Gd3Co3Ga [Cmcm] by PBE+U → unit cell dimension a 4.162 Å, length of lattice vector b 10.09 Å, lattice constant c 13.02 Å; vs measured: a = 4.119, b = 10.08, c = 13.14 Å (on the paper's own axes)
TaVO5 [Pm], at 3 GPa by DFT-r2SCAN → unit cell dimension a 3.749 Å, length of lattice vector b 3.599 Å, lattice constant c 6.320 Å, mass per unit volume 6.177 g/cm3, average nearest-neighbour interatomic distance 1.808 Å, volumetric strain -3.244 %